Computed values

formula & space group & experiment & method & remark & result \\
\hline
rhombohedral nickel(II) sulfide & - & a = 9.616, c = 3.152 Å (millerite, 298 K, X-ray diffraction) & r²SCAN+rVV10 & - & cell length a 9.465 Å; c-axis length 3.120 Å \\
barium azide (Ba(N3)2) & P21/m, no. 11 & - & revPBE & - & V/N 17.8 Å3/atom \\
pyrite-type NiS2 & Pa-3 & volume 15.33 Å³/atom (diffraction) & RPBE & - & V/N 15.6 Å3/atom \\
lithium metagermanate (Li2GeO3) & Cmc21, no. 36 & - & BLYP & - & formation energy -2.06 eV per atom \\
sylvite (potassium chloride) & - & volume 31.08 Å³/atom (298 K, diffraction) & r²SCAN-L & - & V/N 30.5 Å3/atom \\
InYBa2Se5 & Cmc21, no. 36 & volume 29.37 Å³/atom (153 K, diffraction) & MS2 & - & V/N 30.0 Å3/atom \\
rock salt cadmium oxide & - & formation enthalpy -258 kJ/mol (298 K) & vdW-DF3-opt2 & - & formation energy -1.18 eV per atom \\
C15 V2Ta & - & - & PBE0 & from a calculation that gave no moduli & elastic stiffness coefficient c11 256 GPa; elastic stiffness coefficient c12 211 GPa; elastic stiffness coefficient c13 211 GPa; elastic stiffness coefficient c33 256 GPa; elastic stiffness coefficient c44 -11.5 GPa; elastic stiffness coefficient c66 -11.5 GPa \\